Computed values

LAK predicts that the manganese zirconium titanium oxide Mn$_{2}$ZrTiO$_{6}$ [R3] (+1.5% isotropic strain within the (0001) plane) (remark: doubtful: it includes the strain energy of another functional's geometry) has an energy relative to the unstrained cell of -16.05 meV/atom.
HSE06@PBE predicts that the magnesium zinc oxide MgZnO$_{2}$ [P$\bar{4}$m2] (under +4.5% shear between [100] and [001]) has a calculated smallest direct gap of 3.530 eV. Experimentally, MgZnO2 (alloy, P63mc) has a band gap of 4.5 eV (film).
DFT-r2SCAN gives 4H-germanium (+4.5% isotropic strain within the (0001) plane) a volume of 24.6 Å³/atom. When unstrained Ge (Fd-3m) is measured, the volume is 22.64 Å³/atom (298 K, diffraction).
DFT-PBE predicts that indium monoselenide [I4/mcm] (remark: doubtful: it includes the strain energy of another functional's geometry) has a formation energy of -0.44 eV/atom. In the lab, InSe (phase not stated) shows a formation enthalpy of -120 kJ/mol, or -0.622 eV/atom.
DFT-r2SCAN gives FeNbTe$_{2}$Se$_{2}$ [P$\bar{6}$m2] a net magnetic moment of 0.58 μB/atom.
DFT (LDA) gives hafnium titanate [I$\bar{4}$m2] (+0.8% isotropic strain within the (001) plane) a strain normal to the (001) plane of -1.079 %.
PET-OMAD-S (machine-learned potential) gives SnGe$_{2}$Se$_{3}$ [Cm] (under +4.5% shear between [001] and [010]) an energy relative to the unstrained cell of 1.350 meV/atom and a shear stress of 0.385 GPa.
DFT (LDA) predicts that CsTiSSe [Pmm2] has a volume of 31.1 Å³/atom.
DFT (LDA) gives Pt$_{2}$Ni$_{2}$GeSi$_{3}$ [Pm] (+2% isotropic strain within the (010) plane) a density of states within about 0.2 eV of the Fermi level of 0.366 states/eV per atom.
PET-OMat-S (machine-learned potential) gives 4H-zinc sulfide [P6$_{3}$mc] (-2.25% biaxial strain parallel to (0001), zero out-of-plane strain) (remark: without LO-TO splitting) a highest zone-center phonon frequency of 344 cm-1. Experiment gives unstrained ZnS (F-43m) a highest zone-centre phonon of 276.9 cm⁻¹ (inelastic neutron scattering at room temperature).
PBE+D3(BJ) gives Fe$_{4}$SeTe$_{3}$ [P4mm] a net magnetic moment of 0.98 μB/atom.
DFT-PBEsol predicts that hafnium oxide [C2/m] has a shortest distance from Hf to another atom of 1.909 Å.
PET-OMat-S (machine-learned potential) predicts that the zirconium chromium nitride ZrCrN$_{2}$ [P4/mmm] (+0.75% isotropic strain within the (001) plane) has an energy relative to the unstrained cell of 1.678 meV/atom and a mean in-plane stress, positive in tension of 3.206 GPa.
DFT-PBEsol predicts that CdZnSSe [Pmm2] has a lattice constant a of 4.003 Å, a lattice constant b of 4.054 Å, a lattice constant c of 5.787 Å, a density of 5.107 g/cm³, a mean distance to the nearest neighbour of 2.420 Å and a shortest distance from Se to its first shell of neighbours of 2.443 Å.
HSE06@PBE predicts that PbCdSSe [P3m1] has a calculated smallest direct gap of 1.347 eV.
SevenNet-0 (machine-learned potential) gives the beryllium mercury zinc telluride BeHg$_{2}$ZnTe$_{4}$ [Pmm2] a lowest optical phonon at the zone centre (negative if imaginary) of 23.67 cm⁻¹.